Within AM05, cubic Li₃S₄Sb [I4̄3m, no. 217] is found to have a formation energy of -0.7 eV/atom.

Experimentally, PbBiO2Cl (Cmcm) has an optical gap of 2.45 eV (at an unstated temperature, by diffuse reflectance, on a powder). PbBiO2Cl [Cmcm] was studied in DFT-PBE, where its theoretical smallest direct gap equals 2.147 eV.